Computed values

- O6 Pb1 Re2 [R-3m], uniaxial strain ε = +1.2% along [0001]: DFT-PBE lattice constant a 10.61 Å, lattice parameter c 11.44 Å, theoretical density 9.044 g/cm^3, mean nearest-neighbor separation 2.004 Å, minimum distance from Re to its nearest neighbors 1.890 Å, maximum first-shell bond length around rhenium 2.073 Å; vs experiment: unstrained O6 Pb1 Re2 (rhombohedral phase I, R-3m): a = 10.37, c = 11.118 Å (300 K, hexagonal setting, powder XRD)
- Gd2 Ir1 Si3 [P6/mmm]: PBE+U lattice constant a 8.198 Å, lattice parameter c 4.088 Å